First-principles data

tetragonal USiS in #129, V(S)^×, 24-atom host supercell, chemical potentials taken from the elemental phases | BEEF-vdW (remark: doubtful: it includes the strain energy of another functional's geometry) | formation energy 4.1 eV
tetragonal NaLiTe in #129 | PBEsol | volume per atom 24 A^3/atom [observed: NaLiTe (Pnma): volume 25.07 Å³/atom (diffraction)]
L12 Ni3Ge in Pm-3m, Mn substituting for Ge, 1 in 8 | BEEF-vdW (remark: doubtful: it includes the strain energy of another functional's geometry) | substitution energy 0.8 eV
η-Ti4Cu2O, In(Cu), 1 out of 8 | LDA | density of states within about 0.4 eV of the Fermi energy 0.923 states/eV per atom | total magnetic moment per cell 0.010 Bohr magnetons | largest atomic spin magnetic moment 0.001 Bohr magnetons
Bi4Si3O12 in I-43d, Zr substituting for Bi, 1 in 8 | r2SCAN | a-axis length 10.26 angstrom | average distance from the dopant site to its 3 nearest neighbors 2.072 angstrom | ΔV_atom/V_atom -1.448 %
monoclinic PdTe5 in #10, (100) surface plane, thickness t = 10.2 Å | r2SCAN | mean NN distance 2.739 angstrom | z_max − z_min of the slab's atomic positions 8.361 angstrom | shortest interatomic contact 2.651 angstrom
monoclinic CdZn6O7 in #5 | PBEsol | E_f -1.4 eV/atom
rhombohedral Ba4N2HBr in #166 | PBEsol | Debye temperature derived from elastic moduli 216.0 K